DFT results

crystal & space group & case & method & V/N [A^3/atom] & experiment \\
\hline
orthorhombic BaScAuTe$_3$ & Cmcm, no. 63 & - & PET-OMat-S+D3(BJ) (machine-learned potential) & 29.3 & - \\
monoclinic Al$_2$ZnSnN$_4$ & Pm, no. 6 & - & LDA & 11.7 & - \\
tetragonal Y$_3$Si$_2$C$_2$ & I4/mmm, no. 139 & - & r2SCAN & 18.0 & - \\
tetragonal Hf$_4$Fe$_3$Pt & P4/mmm, no. 123 & - & HSE12s & 16.2 & - \\
monoclinic MgZnO$_2$ & Pm, no. 6 & - & r2SCAN & 11.8 & - \\
monoclinic Sr$_4$GeSeI$_2$ & P2/m, no. 10 & - & LDA & 33.7 & - \\
monoclinic ZrTaV$_4$ & Cm, no. 8 & - & PBEsol & 15.2 & - \\
rhombohedral CuInSn & R$\bar{3}$m, no. 166 & - & r2SCAN & 21.4 & - \\
monoclinic La$_3$Ru$_2$Al$_3$ & C2/m, no. 12 & - & PET-OMat-S (machine-learned potential) & 24.0 & - \\
triclinic C$_4$H$_{10}$O & P1, no. 1 & at 6 GPa & vdW-DF3-opt1 & 5.8 & C4H10O (P1) at ambient pressure: volume = 7.99 Å³/atom (110 K, diffraction) \\
tetragonal Hf$_5$MoCo$_4$ & P4/mmm, no. 123 & - & SevenNet-l3i5 (machine-learned potential) & 16.3 & - \\
MgMnSn2O6 & R3 & - & r2SCAN & 11.6 & - \\